Computed values

According to DFT-HSE06, ScTe [P6$_{3}$/mmc, no. 194] (remark: doubtful: it includes the strain energy of another functional's geometry) has a formation energy per atom of -1.3 eV/atom. At the DFT-r2SCAN level, SbGa$_{3}$N$_{2}$As$_{2}$ [Cm, no. 8] (under 3 GPa pressure) shows a volume of 18 Å³ per atom. At the DFT-PBEsol level, CsB$_{3}$S$_{5}$ [P1, no. 1] shows a conduction-band effective mass of 1.05 m_0. According to PET-OMat-S (machine-learned potential), H$_{2}$V$_{2}$O$_{5}$ [C2/m, no. 12] (ε$_{biax}$ = -2.4% in the (001) plane) has a volume of 10 Å³ per atom. According to DFT-r2SCAN, Ca$_{4}$BiTe$_{2}$Br [P2, no. 3] has a formation energy per atom of -1.7 eV/atom. According to N12, CaScPb$_{6}$ [P4/mmm, no. 123] has a formation energy per atom of -0.2 eV/atom. According to SCAN, KGaS$_{2}$ [I$\bar{4}$2d, no. 122] has a directionally averaged hole effective mass (harmonic mean) of 0.800 m_0. According to DFT-PBEsol, Hf$_{2}$Ge [I4/mcm, no. 140] (ε$_{biax}$ = +0.8% in the (110) plane) has an elastic strain energy of 2.101 meV/atom and a mean in-plane normal stress in the tension-positive convention of 2.240 GPa. At the DFT-PBEsol level, Al$_{4}$BNP$_{4}$ [R3m, no. 160] shows a formation energy per atom of -0.4 eV/atom. According to SevenNet-0 (machine-learned potential), Na$_{2}$ScTiSe$_{4}$ [P2/m, no. 10] (remark: without LO-TO splitting) has a top zone-centre optical mode of 238 1/cm. At the RPA@r2SCAN level, NaCrTe2 [P-3m1] (remark: doubtful: it includes the strain energy of another functional's geometry) shows a formation energy per atom of -0.7 eV/atom. At the DFT-r2SCAN level, ZrCo$_{2}$ [Fd$\bar{3}$m, no. 227] (remark: doubtful: the cells may be in different spin or electronic states, so their differences needn't come from the stated change) shows a volume of 13 Å³ per atom. As measured, it has a volume of 13.89 Å³/atom (diffraction). According to DFT-PBEsol, NiAuCu$_{2}$In$_{8}$ [I4/mmm, no. 139] has a theoretical energy gap of 0.0 eV. According to DFT-HSE06, SrMg$_{2}$NiF$_{8}$ [P2/m, no. 10] (↑↑ spin arrangement) has a magnetic moment per atom of 0.2 μB/atom. According to DFT-r2SCAN, AgAl$_{3}$P$_{2}$Se$_{2}$ [P$\bar{4}$m2, no. 115] has a volume of 22 Å³ per atom. At the MN12-SX level, Cs$_{2}$HgS$_{2}$ [C2/m, no. 12] shows a theoretical direct band gap of 2.459 eV. According to GAM, Li2UO4 [Cmmm] has a volume of 14 Å³ per atom. Experiment gives Li2UO4 (Pnma) a volume of 11.73 Å³/atom (diffraction). According to MS-B86bl, NbW$_{5}$Mo$_{2}$ [P4/mmm, no. 123] (remark: doubtful: it includes the strain energy of another functional's geometry) has a ΔE relative to the I4/mmm configuration of 1.286 meV/atom. At the DFT-PBEsol level, hcp Cu [P63/mmc] (+3% biaxial strain in the (0001) plane) shows a density of states within about 0.2 eV of the Fermi energy of 0.322 states/eV per atom, a Fermi velocity averaged over the Fermi surface of 9.568 10⁵ m/s, an elastic strain energy of 17.99 meV/atom and a mean in-plane normal stress in the tension-positive convention of 7.942 GPa. According to PET-MAD-S 1.6 (machine-learned potential), ordered Hg$_{0.4}$Zn$_{0.6}$Te [R3m, no. 160] has a B$_{0}$ of 43 GPa. According to GW (G0W0@r2SCAN), SrSnSb$_{2}$O$_{8}$ [C2/m, no. 12] has a theoretical direct band gap of 3.929 eV. At the DFT-r2SCAN level, CoRuNiSi$_{6}$ [P3m1, no. 156] shows a mass per unit volume of 5.335 g/cm^3, an average nearest-neighbor distance of 2.314 angstrom, an a-axis length of 3.819 angstrom, a unit cell dimension c of 9.541 angstrom and an average distance from the Ru site to its 8 nearest neighbors of 2.422 angstrom. At the DFT-PBEsol level, Sc$_{4}$AgZn$_{2}$In [R$\bar{3}$m, no. 166] shows a formation energy per atom of -0.4 eV/atom. According to DFT-r2SCAN, Sc$_{4}$PdNi$_{3}$ [R$\bar{3}$m, no. 166] (ε$_{biax}$ = -3% in the (0001) plane) has an a-axis length of 4.377 angstrom, a unit cell dimension c of 22.82 angstrom, a mass per unit volume of 6.083 g/cm^3, an average nearest-neighbor distance of 2.686 angstrom, a shortest bond length from Ni to its first coordination sphere of 2.680 angstrom and a distance from Ni to its farthest first-shell neighbor of 3.177 angstrom.